DFT results

Within r2SCAN+U, Tl4Ni7(PO4)6 (space group Cm) is found to have a B0 of 100 GPa.
CsAsCl₄ (space group #57) was studied in r2SCAN, where its B0 equals 8 GPa.
Within r2SCAN, Hf₂Ni (space group #140) is found to have a B0 of 139 GPa.
Within r2SCAN+rVV10, Al₂BiP (space group #122) is found to have a B0 of 66 GPa.
In2S3 (space group Imm2) was studied in r2SCAN+rVV10, where its B0 equals 30 GPa. Experimentally, In2S3 (I41/amd) has a bulk modulus of 63 GPa (powder, high-pressure X-ray diffraction).
Within r2SCAN, Ti6BeBi2 (space group P-62m) is found to have a B0 of 101 GPa.
Ti2ZnN (space group Cmcm) was studied in r2SCAN, where its B0 equals 165 GPa.
Within r2SCAN, VNiAl (space group #99) is found to have a B0 of 167 GPa.
Al₂Ti₇O₁₅ (space group #12) was studied in r2SCAN, where its B0 equals 215 GPa.
Ta₂NbTe₆ (space group #12) was studied in r2SCAN+rVV10, where its B0 equals 40 GPa.
MgGa₂GeN₄ (space group #121) was studied in r2SCAN+rVV10, where its B0 equals 184 GPa.
antiperovskite Ca₃SbN was studied in r2SCAN, where its B0 equals 63 GPa.
Within r2SCAN+rVV10, K₂HgGeTe₄ (space group #121) is found to have a B0 of 22 GPa.
NaCl-type SnS was studied in r2SCAN, where its B0 equals 58 GPa. Experiment gives SnS (Pnma) a bulk modulus of 38.68 GPa (polycrystal, 97% dense, ultrasonic speeds).
Within r2SCAN, Co₃SnB (space group #221) is found to have a B0 of 188 GPa.
normal spinel CoGa₂O₄ was studied in r2SCAN+U, where its B0 equals 197 GPa.
Within r2SCAN, CaB2C6 (space group Fmm2) is found to have a B0 of 138 GPa.
Within r2SCAN, ScCoSi (space group #62) is found to have a B0 of 127 GPa.
Ba2(BO3)Br (space group P-3m1) was studied in r2SCAN, where its B0 equals 48 GPa.
YCo2Ga3 (space group Cmcm) was studied in r2SCAN, where its B0 equals 111 GPa.
Within PBEsol, La₃Ni₂Ge₂ (space group #71) is found to have a B0 of 72 GPa.
Within r2SCAN, SrP₂ (space group #33) is found to have a B0 of 37 GPa.
CuCdAlTe3 (space group I-42d) was studied in r2SCAN, where its B0 equals 50 GPa.
Bi₂TeS₂ (space group #166) was studied in r2SCAN+rVV10, where its B0 equals 34 GPa.